First-principles data

compound  symmetry  case  method  remark  result  experimental value
tetragonal RhNiSi2  P4mm, no. 99  Ge substituting for Si (GeSi) (next to 4 Ni, 2 Rh and 4 Si), 1/16 substitution  r2SCAN+rVV10  -  energy of substitution 0.59 eV  -
tetragonal beryllia  P4_2/mnm, no. 136  Pt substituting for Be (PtBe), 6.25% Pt substitution  GGA-PBEsol  -  M_tot per cell 2 μB; largest atomic spin magnetic moment 0.996 μB  -
tetragonal BaPdInSn2 (100) surface  I4mm, no. 107  7.3 Å thick  r2SCAN meta-GGA  -  work function Φ 3.68 eV  -
hexagonal SrAuSi  P-6m2, no. 187  Ga substituting for Si (GaSi), 1/8 substitution  HSE06 hybrid DFT  -  average DOS within approximately ±0.4 eV of the Fermi level 0.452 states/eV per atom  -
monoclinic SrSnGeO5  C2/c, no. 15  Pb substituting for Sn (PbSn), 1/4 substitution  r2SCAN+rVV10+SOC  -  computed width of the largest electronic gap close to EF 2.823 eV; computed energy gap between occupied and unoccupied states 2.823 eV  -
cubic CuZnBi (110) surface  F-43m, no. 216  6.6 Å thick  GGA-PBEsol  -  average DOS within approximately ±0.2 eV of the Fermi level 0.335 states/eV per atom  -
hexagonal HfRhSn  P-62c, no. 190  neutral missing Rh atom (VRh) (10-fold site), calculated in a cell of 36 atoms  r2SCAN meta-GGA  -  average DOS within approximately ±0.4 eV of the Fermi level 0.327 states/eV per atom  -
Ca4In2O  I41/amd  (001) surface, 13.7 Å film  DFT-LDA  -  work function Φ 3.38 eV  -
monoclinic ZrSnS2Se2  Cm, no. 8  neutral Sn-on-Zr antisite (SnZr) (site 2 of 2), calculated in a cell of 24 atoms  r2SCAN meta-GGA  -  average outward relaxation of the first-neighbor shell around the defect 0.010 Å; maximum host-atom displacement 0.165 Å  -
TiNi5  -  thin film exposing the (010) face, around 10 angstroms thick, outermost nickel swapped out for copper  optB86b-vdW  -  work function Φ 4.72 eV  -
trigonal ordered Hf0.8Zr0.2S2  P-3m1, no. 164  neutral interstitial Zr (Zr_i), supercell size: 60 atoms, reference: pure elements  rVV10  -  formation enthalpy -1.32 eV  -
tetragonal Rh8Ni (001) surface  I4/mmm, no. 139  7.5 Å thick  PET-OMat-S (machine-learned potential)  -  surface formation energy 2.36 J/m2  -
tetragonal SrCa2Ga2  I4/mmm, no. 139  -  SCAN+rVV10  -  average DOS within approximately ±0.2 eV of the Fermi level 0.793 states/eV per atom  -
orthorhombic Hf2TiVO8  Pmmm, no. 47  neutral Ti-on-Hf antisite (Ti_Hf) (site 2 of 2), calculated in a cell of 36 atoms  HSE06 hybrid DFT  doubtful  computed width of the largest electronic gap close to EF 2.403 eV  -
tetragonal La2AgAl7  P4mm, no. 99  -  GGA-PBEsol  -  average DOS within approximately ±0.4 eV of the Fermi level 0.394 states/eV per atom  -
hexagonal Ti2Mn3Si (10-10) surface  P6_3/mmc, no. 194  4.1 Å thick  GGA-PBEsol  -  net spin moment 0.63 Bohr magnetons per atom  -
hexagonal Ti2MoAlC2  P6_3mc, no. 186  Ga substituting for Al (GaAl), 1/8 substitution  HSE12  -  average DOS within approximately ±0.4 eV of the Fermi level 0.232 states/eV per atom  -
Ga5AlP3Sb3  Pmm2  neutral Al-on-P antisite (site 3 of 3), 24-atom cell  r2SCAN meta-GGA  -  average outward relaxation of the first-neighbor shell around the defect 0.099 Å; maximum host-atom displacement 0.160 Å  -
cubic ScRhNiZn  F-43m, no. 216  neutral Sc-on-Zn antisite (ScZn), supercell size: 32 atoms, reference: pure elements  r2SCAN meta-GGA  -  formation enthalpy -0.20 eV  -
orthorhombic ordered Cs0.25Rb0.75BrF  Amm2, no. 38  -  SevenNet-l3i5 (machine-learned potential)  -  transverse wave speed cT in a polycrystalline solid 1.342 km/s; elastic Debye temperature θD 144.5 K  -
monoclinic Pt3Pd7 (100) surface  C2/m, no. 12  20.6 Å thick  MS-PBEl  doubtful: it includes the strain energy of another functional's geometry  surface formation energy 1.94 J/m2  -
orthorhombic ordered Ba1.5Sr0.5Sb2O7  Amm2, no. 38  -  MACE-MPA-0 (machine-learned potential)  -  E_f -2.13 eV atom⁻¹  -
ZnGa2SiAs4  I-42m  -  r2SCAN+rVV10  -  computed width of the largest electronic gap close to EF 1.301 eV; computed energy gap between occupied and unoccupied states 1.301 eV  -
tetragonal americium oxychloride (101) surface  P4/nmm, no. 129  13.6 Å thick  GGA-PBEsol  -  largest atomic spin magnetic moment 5.367 μB  -
tetragonal Au4In3Sb  I4/mmm, no. 139  neutral missing Au atom (VAu) (next to 5 In and 1 Sb), calculated in a cell of 32 atoms  HSE06 hybrid DFT  doubtful  average DOS within approximately ±0.4 eV of the Fermi level 0.301 states/eV per atom  -
rhombohedral Ir3S8  R-3, no. 148  P substituting for S (PS) (4-fold site), 1/24 substitution  r2SCAN meta-GGA  -  a-axis lattice constant 8.016 Å; unit-cell parameter c 9.844 Å; avg. dopant–NN distance (4 neighbors) 2.309 Å; relative change in mean atomic volume -0.513 %  -
monoclinic CdHg6Te7  Cm, no. 8  Br substituting for Te (BrTe) (site 6 of 7), 1/21 substitution  HSE06 hybrid DFT  -  computed energy gap between occupied and unoccupied states 0.000 eV  -
SrAu2SnS4  I222  (100) surface, 6.5 Å film  HSE06 hybrid DFT  -  conduction band minimum below the vacuum level 3.28 eV  -
rhombohedral PtPdNi2 (11-20) surface  R-3m, no. 166  8.0 Å thick  GGA-PBEsol  -  average DOS within approximately ±0.2 eV of the Fermi level 1.636 states/eV per atom; spin polarisation near the Fermi level -66.27 %; largest atomic spin magnetic moment 0.926 μB  -
YSc3C2S2  P3m1  neutral C-on-S antisite (next to 3 Sc and 3 Y), 32-atom cell, from the pure elements  r2SCAN+rVV10  -  formation enthalpy 6.64 eV  -
V4N3  -  (100) film, about 8 Å thick  BEEF-vdW  -  average DOS within approximately ±0.2 eV of the Fermi level 0.793 states/eV per atom  -
rock-salt strontium sulphide  Fm-3m, no. 225  -  r2SCAN meta-GGA  -  a-axis lattice constant 6.043 Å; crystal density 3.602 g/cm^3; nearest-neighbor distance averaged over all atoms 3.022 Å; S–neighbour distance averaged over the 6 closest atoms 3.022 Å  a = 6.02 Å, density = 3.7 g/cm³ (NaCl type)